YCo5 (P6/mmm): calculated and measured properties

### Density
| source | value | notes |
|---|---|---|
| DFT (r2SCAN) | 7.71 g/cm³ | calculated |
| DFT-PBE | 7.723 g/cm³ | calculated |
| DFT-PBEsol | 8.099 g/cm³ | calculated |
| experiment | 7.59 g/cm³ | hexagonal |
| experiment | 7.6 g/cm³ | X-ray density |
| experiment | 7.618 g/cm³ | CaCu5 type, X-ray density |

### Lattice constant c
| source | value | notes |
|---|---|---|
| DFT-PBE | 3.945 Å | calculated |
| DFT-PBEsol | 3.894 Å | calculated |
| experiment | 3.964 Å | - |
| experiment | 3.975 Å | diffraction |
| experiment | 3.958 Å | degassed, hydrogen removed |